- Sr$_2$Pd$_6$Sb in No. 12: r2SCAN+rVV10 magnetic moment 0.0 μ_B/atom
- Pd14Ru2CTe16 in Amm2, no spin: r²SCAN ΔE$_f$ -0.2 eV atom⁻¹
- CaHgO2 in R-3m: r²SCAN G-modulus 17 GPa, E 47 GPa
- Na$_6$Cd$_7$S$_{10}$ in No. 8: HSE calculated smallest direct band-gap energy E$_g$,dir 2.23 eV, calculated band gap with SOC 2.23 eV [measured: Na6Cd7S10 (monoclinic): band gap 2.62 eV (298 K)]
- Sc$_2$CdGe$_2$ in No. 127: r²SCAN calculated bandgap 0.0 eV
- HgIBr in Cmc21: HSE calculated bandgap 3.0 eV [measured: HgIBr (alloy, Cmc21): band gap 2.7 eV (approximate absorption edge from UV-vis diffuse reflectance)]
- Sr2Ta5O9 in P4/mmm: r²SCAN elongation of the Wulff shape 1, equilibrium crystal shape (ECS) flatness 1.148, Wulff area fraction of the main facet family 31 %, mean specific surface energy of the Wulff polyhedron 1.47 J/m², 5 nm particle formation energy -2.653 eV atom⁻¹, sphericity of the equilibrium crystal shape 0.90
- alpha-quartz SiO$_2$: r²SCAN G-modulus 44 GPa, E 96 GPa [measured: shear modulus 44.3 GPa (295 K, Voigt-Reuss-Hill average of measured elastic constants), Young's modulus 75.8 GPa (quartz, single crystal, whisker, 2-10 micron)]
- ThMo2Ge2C in P4/mmm: r²SCAN elongation of the Wulff shape 1, equilibrium crystal shape (ECS) flatness 1.3, Wulff area fraction of the main facet family 31 %, mean specific surface energy of the Wulff polyhedron 1.71 J/m², 5 nm particle formation energy -0.223 eV atom⁻¹, sphericity of the equilibrium crystal shape 0.95
- CuCrO$_4$(111) slab in No. 63: GGA-PBEsol E$_{surf}$ 0.4 J/m²
- V4Zn5 in I4/mmm: r²SCAN incompressibility 113 GPa
- PbLaO in No. 129: r²SCAN magnetic moment 0.0 μ_B/atom
- Sc$_5$TlGa$_2$(001) slab in No. 140: r2SCAN+rVV10 work function φ 4.3 eV
- Ti$_4$NiSi$_4$ in No. 62: r²SCAN incompressibility 152 GPa
- Ti$_4$MoC$_5$ in No. 194: r²SCAN G-modulus 208 GPa, E 502 GPa
- ZnGeSbAs in Cc: HSE06 with spin-orbit coupling where it matters, averaged at 300 K, over all directions average effective mass of holes with the HSE06 hybrid functional 0.23 m0
- Rb$_2$Te$_5$ in No. 12: r2SCAN+rVV10 cell volume per atom 39 Å^3/atom
- Y$_{11}$Al$_{20}$WO$_{48}$ in No. 22: r²SCAN (remark: the magnetic order is undecided) max. atomic moment 0.58 Bohr magnetons, saturation magnetisation μ_0M_s 0.01 T, energy by which FM order is favored over the best competing order 0.0 meV per magnetic atom
- L12 TaIr$_3$ in No. 221: r²SCAN cell volume per atom 15 Å^3/atom [measured: volume 14.70 Å³/atom (diffraction)]
- Hg2Cd2ZnTe5 in C2, (101) surface: r2SCAN+rVV10 E$_{surf}$ 0.3 J/m²
- weberite-type Pr$_3$NbO$_7$: HSE (remark: 4f levels left out) calculated bandgap 4.3 eV
- SrGa2As2 in P2/m, (210) surface: r²SCAN ionisation energy 3.7 eV
- BiAsO$_4$(310) slab in No. 141: r²SCAN E$_{surf}$ 0.6 J/m²
- Cr$_4$Re(001) slab in No. 87: r²SCAN work function φ 4.0 eV
- Hf2Co3Ni4 in C2/m, (001) surface: r²SCAN E$_{surf}$ 2.3 J/m²
- La$_2$Au in No. 62: r²SCAN cell volume per atom 31 Å^3/atom
- MgTa$_2$O$_6$ in No. 136, vanadium substituting for magnesium: the study of a defect in HSE06 (with r2SCAN's lattice and size correction) depth of the defect donor level from the conduction band edge (HSE06 hybrid functional) 1.09 eV, deepest defect level from the nearest band edge (HSE06) 1.74 eV
- Ta2Ni3Ru3 in P-6m2, (30-31) surface: r²SCAN E$_{surf}$ 2.7 J/m²
- GdCuO$_3$ in No. 167: HSE ΔE$_f$ -1.9 eV atom⁻¹
- SrNd$_2$O$_4$ in No. 62: HSE (remark: 4f levels left out) calculated bandgap 4.8 eV
- Y$_2$ScN$_3$ in No. 164, Na$_{i}$ defect: the study of a defect (r2SCAN, against HSE06's band edges) energy of formation of the defect with the Fermi energy at the gap centre, in the growth limit that favours it 3.75 eV, formation energy of the interstitial with the Fermi level at midgap, referenced to the pure element 3.75 eV
- HfTaAs in Pnma, compare: mixture: GGA-PBEsol volume V from the PBE functional revised for solids (PBEsol) 17.46 Å^3/atom, E$_f$ (PBEsol) -0.766 eV atom⁻¹